Ca$_3$InO [No. 221], neutral oxygen vacancy, 35-atom cell / HISS / density of states N(E) averaged over approximately E$_F$ ± 0.4 eV: 0.477 states/eV per atom
In$_6$N$_2$P$_3$Sb [No. 6] / r²SCAN+SOC / density of states N(E) averaged over approximately E$_F$ ± 0.4 eV: 0.084 states/eV per atom
Ag$_2$F$_7$K$_3$ [No. 68], neutral silver vacancy, 24-atom cell / MS-B86bl / density of states N(E) averaged over approximately E$_F$ ± 0.4 eV: 0.357 states/eV per atom
PdPt23Te12 [Cm] / DFT (r2SCAN) / density of states N(E) averaged over approximately E$_F$ ± 0.4 eV: 0.428 states/eV per atom
Co$_3$Ga$_2$Mn [No. 164], neutral cobalt-on-gallium antisite defect (site 1 of 3), 36-atom cell / r²SCAN+rVV10 / density of states N(E) averaged over approximately E$_F$ ± 0.4 eV: 0.586 states/eV per atom / spin polarization near E$_F$: 7.68 % / total spin moment m$_s$ of the cell: 35.57 μB / highest spin moment of any atom: 3.218 μB
CGe$_6$Si$_6$Sn [No. 1], neutral silicon vacancy (site 3 of 6), 28-atom cell / AM05 / density of states N(E) averaged over approximately E$_F$ ± 0.4 eV: 0.208 states/eV per atom
Heusler TiCu2In [Fm-3m], neutral Ti-on-In antisite, 32-atom cell / MS0 / density of states N(E) averaged over approximately E$_F$ ± 0.4 eV: 0.536 states/eV per atom
In$_3$S$_4$ [No. 141], aluminum-on-indium substitution (4-fold site), 1 in 12 / DFT-PBEsol / density of states N(E) averaged over approximately E$_F$ ± 0.4 eV: 0.253 states/eV per atom
Mo$_6$Se$_8$Y [No. 148], neutral molybdenum-on-selenium antisite defect (next to 4 Mo), 30-atom cell / r²SCAN+rVV10 / density of states N(E) averaged over approximately E$_F$ ± 0.4 eV: 0.110 states/eV per atom
Al$_4$NiRu$_3$ [No. 47], palladium-on-nickel substitution, 1 in 4 / DFT-PBEsol / density of states N(E) averaged over approximately E$_F$ ± 0.4 eV: 0.545 states/eV per atom
Heusler AlCo$_2$Ti [No. 225] / rMS-RPBEl / density of states N(E) averaged over approximately E$_F$ ± 0.4 eV: 0.351 states/eV per atom / spin polarization near E$_F$: 95.68 % / highest spin moment of any atom: 0.717 μB [measured: ordered moment = 0.35 μB (for Co)]
NZnZr$_2$ [No. 194], boron-on-nitrogen substitution, 25% B / r²SCAN+SOC / density of states N(E) averaged over approximately E$_F$ ± 0.4 eV: 0.574 states/eV per atom
GaMn$_3$Pt$_{12}$ [No. 123] / DFT (LDA) / density of states N(E) averaged over approximately E$_F$ ± 0.4 eV: 0.779 states/eV per atom / spin polarization near E$_F$: 31.36 % / highest spin moment of any atom: 3.685 μB
AgAl$_3$Ni$_2$ [No. 156], neutral aluminum vacancy (site 2 of 3), 24-atom cell / DFT (r2SCAN) / density of states N(E) averaged over approximately E$_F$ ± 0.4 eV: 0.528 states/eV per atom
C$_6$NbTa$_4$V [No. 156], neutral niobium vacancy, 48-atom cell / hybrid DFT (HSE06) / density of states N(E) averaged over approximately E$_F$ ± 0.4 eV: 0.245 states/eV per atom
BGe$_2$Mn$_6$ [No. 189], neutral manganese vacancy (13-fold site), 27-atom cell / DFT (LDA) / density of states N(E) averaged over approximately E$_F$ ± 0.4 eV: 1.143 states/eV per atom / spin polarization near E$_F$: 7.73 % / total spin moment m$_s$ of the cell: 40.66 μB / highest spin moment of any atom: 2.656 μB